## BiCo₂F₉ (P321)
MS0 results
remark: doubtful: it includes the strain energy of another functional's geometry
enthalpy of formation: -1.95 eV/atom

## Fe2I5Br (Cm)
r2SCAN+rVV10 results
remark: doubtful
conduction-band effective mass: 1.62 mₑ

## Co₃GaC (Pm3̄m)
DFT-r2SCAN results
enthalpy of formation: 0.02 eV/atom

## CoSe₂ (cobalt diselenide) (C2/m), at 3 GPa
PET-MAD-S 1.6 (machine-learned potential) results
average volume per atom: 16.7 Å3/atom
experimental value: CoSe2 (Pa-3) at ambient pressure: volume = 16.76 Å³/atom (diffraction)

## MgO (Pm-3m)
SCAN+rVV10 results
average volume per atom: 8.9 Å3/atom
experimental value: MgO (Fm-3m): volume = 9.35 Å³/atom (300 K, diffraction)

## Mn2Co4SiGe (P4/mmm)
DFT-PBEsol results
enthalpy of formation: -0.37 eV/atom

## TaW3Ir2 (Cmmm)
DFT-PBEsol results
remark: doubtful: it relaxed to a cell whose proportions differ from the given one's by over 8%; without LO-TO splitting
ω_max(Γ): 231 cm-1

## Ca₂LuNi₇P₃ (I4̄m2)
PBEsol+DMFT results
highest long-lived on-site d-electron moment in the paramagnetic (PM) phase: 0.072 Bohr magnetons
largest instantaneous d-shell magnetic moment: 1.002 Bohr magnetons
quasiparticle mass renormalization: 1.293